Calculated properties

r2SCAN meta-GGA gives interstitial hydrogen (H<sub>i</sub>) in Lu<sub>3</sub>Zr<sub>4</sub>Pd<sub>8</sub> [#107] a binding energy of one added H atom of 0.92 eV, a volume that one added H atom takes up of 2.6 Å³ and a change of the cell's net moment with one H atom added of 0.00 μB.
r2SCAN+rVV10 predicts that ScAlF<sub>6</sub>(01-12) [#148] has an ionization energy of 10.42 eV.
r2SCAN meta-GGA gives Ru<sub>3</sub>Ir<sub>5</sub>P<sub>4</sub> [#215] a net moment of 0.00 μB/atom.
r2SCAN meta-GGA gives ZrSnTe [P4/nmm] a density of 7.61 g/cm³, an energy above competing phases of -31 meV/atom, a cohesive energy of 4.52 eV/atom and a states at Fermi level of 0.22 per eV per atom. In the lab, it shows a density of 7.826 g/cm³ (tetragonal, calculated from X-ray cell).
a calculation of effective masses (r2SCAN on HSE06+D3's structure, without spin-orbit coupling) gives BaPb(BO<sub>3</sub>)<sub>2</sub> [#148] a mean hole mass of 3.90 mₑ, a density-of-states mass of the electrons of 1.10 mₑ, an electron mass in the lightest direction of 0.70 mₑ, an electron mass in the heaviest direction of 3.65 mₑ, an electrons' distance to the next band at their edge of 3.75 eV and a density-of-states mass of the holes of 8.00 mₑ.
Our DFT code (r2SCAN) predicts that CuInSe2, doped with 10^18 cm⁻³ Zn, grown at 600 °C with anion share 0.4 and copper share 0.8 has a log10 of the holes per cm³ of 20.35, an acceptor level of 0.0386 eV and a supersaturation of -0.569 eV.
r2SCAN meta-GGA predicts that malayaite (CaSnSiO<sub>5</sub>) has a net moment of 0.00 μB/atom.
r2SCAN meta-GGA gives Ce2NiCu [Fm-3m] a net moment of 0.00 μB/atom.
Our DFT code (PBEsol) gives Al2O3: α-Al2O3 with 1 Hf, 2 O and 1 H added, and 1 Al removed, in charge state +2, structure 2e8664 an energy from the start of -0.81 eV.
r2SCAN+rVV10 predicts that AuBr [#138] has a volume of 27.2 Å³/atom. Measurements on it find a volume of 28.02 Å³/atom (diffraction).
r2SCAN+rVV10 predicts that vacancy-ordered double perovskite K<sub>2</sub>TiCl<sub>6</sub>(111) has a surface energy of 0.16 J/m2.
GGA-PBE gives ThAu<sub>2</sub>Zn<sub>2</sub> [#139] an energy of formation of -0.47 eV/atom.
RPBE predicts that the Pt/Rh(111) slab with an applied strain of +2% has a d-band centre of -2.38 eV, a lowest exchange energy with the second layer of 0.40 eV and a height of OH above the scaling line of 0.17 eV.
HSE06, with the vacuum from r2SCAN+rVV10 gives ScZnAsO(0001) [#166] an ionisation energy by HSE06 of 3.29 eV and an electron affinity by HSE06 of 2.28 eV.
VASP (HSE06) predicts that the silicon (111) surface strained by −3% with hydrogen on two-thirds of its sites and chlorine on the rest has an electron affinity of 4.43 eV.
rev-vdW-DF2 gives Li<sub>2</sub>PbZn<sub>3</sub>Cl<sub>12</sub> [#162] a computed band gap of 1.59 eV.